Simulation summary

| Formula | Symmetry | System | observed | Method | Result |
|---|---|---|---|---|---|
| MoZnSr2O6 | No. 225 | pressure: 7.5 GPa | MoZnSr2O6 (I4/m) at ambient pressure: volume 12.46 Å³/atom (diffraction) | PET-MAD-S 1.6+D3(BJ) (machine-learned potential) | atomic volume 11.8 Å³ per atom |
| Sc3NSe3 | P-62m | -1.5% uniaxial strain along [11-20] | - | DFT-LDA | density of states within about 0.2 eV of the Fermi energy 0.080 states/eV per atom |
| Ag3Zn3AsP2 | No. 174 | - | - | GGA-PBEsol | density ρ 7.247 g/cm3; avg. NN distance rNN 2.570 Å; lattice parameter a 6.801 Å; unit cell dimension c 3.756 Å; avg. NN distance at the Zn site (15 neighbors) 3.102 Å |
| GaIn2Sc2N5 | No. 160 | +1.5% biaxial strain parallel to (0001) | - | GGA-PBEsol | calculated E_gap 1.74 eV |
| Janus SnSSe | P3m1 | - | - | PET-MAD-S 1.6+D3(BJ) (machine-learned potential) | atomic volume 24.4 Å³ per atom |
| dreyerite (VBiO4) | - | under uniaxial strain of +2.4% in the [110] direction, other dimensions fixed | - | SevenNet-0 (machine-learned potential) | E_strained − E_unstrained 3.274 meV/atom; σ (uniaxial, tension positive) 2.885 GPa |
| gray selenium (Se) | - | (10-10) biaxial strain, ε∥ = -3.6%, ε⊥ = 0 | unstrained Se (hexagonal selenium, P3121): band gap 1.8 eV (quoted experimental value) | PBE+D3 | calculated E_gap 0.43 eV |
| AlYInN3 | No. 8 | - | - | PET-OMAD-S (machine-learned potential) | isotropic shear modulus μ (Hill approximation) 47.88 GPa; Hill-averaged Young's modulus 128.3 GPa; Poisson's ratio νH in the Hill approximation 0.340; vL (polycrystal) 6.083 km/s; S-wave velocity of the polycrystalline material 2.999 km/s; θD from elastic constants 414.2 K |
| VZrO4 | No. 115 | - | - | PET-OMat-S (machine-learned potential) | lowest zone-center optical phonon frequency (negative if imaginary) -85.73 cm-1 |
| TiCrCN | R3m | on the lattice of TiMoCN | - | r2SCAN+rVV10 | magnetization M 0.66 μ_B/atom |
| Fe2PBi | P-6m2 | at 5 GPa | - | GGA-PBEsol | density of states within about 0.2 eV of the Fermi energy 1.113 states/eV per atom; mean carrier speed at the Fermi energy 2.113 10⁵ m/s; spin polarisation near the Fermi level -65.18 %; highest spin magnetic moment among all atomic sites 1.025 Bohr magnetons |
| FePt2Co | No. 166 | - | - | PET-OMat-S (machine-learned potential) | atomic volume 13.8 Å³ per atom |